Ta5Nb6Pd(001) surface in Immm, slab thickness = 13.7 Å by DFT (r2SCAN) => ⟨d_NN⟩ 2.765 Å, geometric slab thickness excluding atomic radii 11.41 Å, min. internuclear distance 2.726 Å
CaGeSeO6(11-20) surface in P312, slab thickness = 9.8 Å by DFT (r2SCAN) => ionization energy 7.5 eV
AuGa, thin (10-10)-oriented layer, ca. 10 Å thick, outermost gallium exchanged for indium by BEEF-vdW => work function 4.3 eV
Ti2Rh(001) surface in I4/mmm, slab thickness = 19.4 Å by DFT (r2SCAN) => ⟨d_NN⟩ 2.654 Å, geometric slab thickness excluding atomic radii 17.75 Å, min. internuclear distance 2.582 Å
tetragonal spinel GeCu2O4 by r2SCAN0 => computed largest gap near E_F 4.855 eV, computed HOMO-LUMO gap 4.855 eV, maximum local spin moment 0.803 μ_B [measured: ordered moment 0.89 μB (for Cu, 2 K, neutron powder diffraction)]
CaAuAs in P-6m2 by MACE-MPA-0 (machine-learned potential) => C44 17.84 GPa, Poisson's ratio from the Hill-averaged bulk and shear moduli 0.306, polycrystalline longitudinal elastic wave velocity v_l 3.437 km s⁻¹, shear sound speed (polycrystalline) 1.816 km s⁻¹, Debye temperature (elastic) 212.4 K
WMoS3Se in Pmn21, 2D slab, N = 2 layers by HSE06+D3 (remark: doubtful) => electron affinity χ 4.3 eV
MnCo in Pmma by DFT-LDA => N(E) within ~0.4 eV of E_F 1.142 states/eV per atom
WSTe, neutral Te vacancy in a sheet, 48-atom cell by HISS (remark: doubtful) => ionization energy 6.3 eV
NbW2Mo8 in C2/m by DFT (r2SCAN) => a-axis lattice constant 13.05 Å, unit-cell parameter b 4.475 Å, unit-cell parameter c 6.898 Å
Cd3HgZn2Te6 in P1, point defect Cl_{Te} (site 6 of 6), 1/18 substitution by DFT (r2SCAN) => a-axis lattice constant 4.502 Å, unit-cell parameter b 9.093 Å, unit-cell parameter c 10.20 Å, avg. dopant–NN distance (4 neighbors) 2.949 Å, change in cell volume per atom 0.455 %
Ba5Sn2Bi in Fmmm by r2SCAN+rVV10+SOC => N(E) within ~0.4 eV of E_F 0.457 states/eV per atom
Fe3Co5 in P3m1, point defect Au_{Co} (site 1 of 5), 20% Au substitution by SCAN => N(E) within ~0.4 eV of E_F 0.869 states/eV per atom, spin polarization near the Fermi level -67.91 %, maximum local spin moment 2.897 μ_B
MgTiZn6 in P4/mmm, point defect Zn_{Mg}⁰, 32-atom cell, μ_i = μ_i(pure element) by DFT (r2SCAN) => formation energy 0.4 eV
Sb12P2Se14Te7 in P1, pair in the middle configuration by DFT-LDA (remark: doubtful: it includes the strain energy of another functional's geometry) => energy of the pair relative to the two isolated defects 0.046 eV
Sc4SnC2Se in P-6m2, point defect V_{Sc}⁰ (site 1 of 2), 32-atom cell, μ_i = μ_i(pure element) by DFT (r2SCAN) => formation energy 6.4 eV